rhombohedral nitrogen (R-3c), +3.6% [1-100]/[11-20] shear strain | DD-RSH-CAM | theoretical smallest direct gap: 14.97 eV [measured: N2 (Pa-3): optical gap 8.5 eV (film, 6 K, VUV absorption)]
tetragonal MgHg₂Be₂Se₅ (I-4m2) | GW (G0W0@PBEsol) | theoretical smallest direct gap: 1.579 eV
antiperovskite Sr₃GeO (Pnma), +2.4% strain along [010], no Poisson relaxation | evGW0@r2SCAN (remark: doubtful: the k-mesh, or the interpolation on it, may be too coarse) | theoretical smallest direct gap: 0.762 eV
cubic LiTaIrAl (F-43m) | DFT (PBEsol) | theoretical smallest direct gap: 1.302 eV
cubic Rb₂NaNF₆ (Fm-3m) | r2SCAN+rVV10 | theoretical smallest direct gap: 3.296 eV
monoclinic Zr₃SSe₅ (Cm) | hybrid DFT (HSE06) | theoretical smallest direct gap: 1.184 eV
orthorhombic lanthanum yttrium oxide (Imma), +2% equibiaxial strain in (100), other strain components zero | WC | theoretical smallest direct gap: 3.418 eV
triclinic C₂₀H₁₄F₄O₄ (P-1), at p = 0.5 GPa | HSE06+D3(BJ) | theoretical smallest direct gap: 3.553 eV
tetragonal Tl₂SCl₄Br₂ (I4/mmm) | DFT (LDA) | theoretical smallest direct gap: 1.669 eV
tetragonal Ba₂SeH₂ (I4/mmm), under uniaxial strain of -0.8% in the [100] direction | DFT (PBEsol) | theoretical smallest direct gap: 2.009 eV
orthorhombic ordered GeSe₀.₅Te₀.₅ (Pmn2₁), (010) in-plane biaxial strain of +2.4% | hybrid DFT (HSE06) | theoretical smallest direct gap: 1.174 eV
trigonal Ba₂CaSe₃ (P-3m1), constrained to the Ba₂CaS₃ lattice | hybrid DFT (HSE06) | theoretical smallest direct gap: 2.977 eV
monoclinic Ag₄Cd₂SiGeS₈ (Pm), (001) in-plane biaxial strain of +1% | DFT (PBEsol) | theoretical smallest direct gap: 0.771 eV
tetragonal magnesium acetylide (P4₂/mnm), (110) in-plane biaxial strain of +1.5% | hybrid DFT (HSE06) | theoretical smallest direct gap: 4.105 eV | energy relative to the unstrained cell: 3.267 meV/atom | mean in-plane stress, positive in tension: 2.761 GPa
cubic Zn₄P₆N₁₂S (I-43m), under uniaxial strain of -1.5% in the [111] direction | hybrid DFT (HSE06) | theoretical smallest direct gap: 5.998 eV
monoclinic Sr₂SnH₈ (C2/m) | B3LYP | theoretical smallest direct gap: 4.031 eV